| compound | symmetry | system | method | remark | magnetization M [Bohr magnetons per atom] | expt. |
|---|---|---|---|---|---|---|
| Au5CoCu2Sc8 | I4/mmm, No. 139 | - | DFT-r2SCAN | - | 0.08 | - |
| HoO4V (001) surface | I41/a, No. 88 | 5.5 Å thick layer | DFT-HSE06 | - | 0.67 | - |
| GdLaO2 | R-3m, No. 166 | - | DFT-r2SCAN | - | 1.72 | - |
| Fe13Si2 (100) surface | C2/m, No. 12 | 11.3 Å thick layer | DFT-PBEsol | - | 1.75 | - |
| MnNiSn4 | I422, No. 97 | - | BEEF-vdW | - | 0.43 | - |
| MnN3Zn2 (100) surface | Cmc21, No. 36 | 4.7 Å thick layer | HSE03 | not the ground state | 0.33 | - |
| EuFe2P2 (101) surface | I4/mmm, No. 139 | 3.5 Å thick layer | PBEsol+U+SOC | - | 2.16 | - |
| Fe2CoAl | F-43m | (110) surface, 4.0 Å film | DFT-PBEsol | - | 1.43 | - |
| AlCrLa6O2 | Fm-3m, No. 225 | - | DFT (LDA) | - | 0.39 | - |
| Ta2Co3Al3 | P-4m2 | - | DFT-r2SCAN | - | 0.60 | - |
| GeMn4S8 (001) surface | F-43m, No. 216 | 13.9 Å thick layer | DFT-PBEsol | - | 0.29 | - |
| Co2Ni7 | P-31m | (11-20) surface, 8.5 Å film | HSE12 | doubtful: the run may have ended in a false, metastable or unconverged electronic or spin state | 1.13 | - |
| AgCuAsO4 | I-4 | - | DFT-HSE06 | doubtful: it relaxed to a cell whose proportions differ from the given one's by over 8% | 0.14 | - |
| CdI2-type VBr2 | P-3m1 | sheet, 2 layers | DFT (LDA) | not the ground state | 1.00 | - |
| L12 FePd3 | Pm-3m, No. 221 | - | DFT-r2SCAN | - | 1.11 | saturation moment per atom 1.09 μB (experimental moment per formula unit) |
| Ba2CrO3F | P4/nmm | - | DFT-PBEsol | - | 0.43 | - |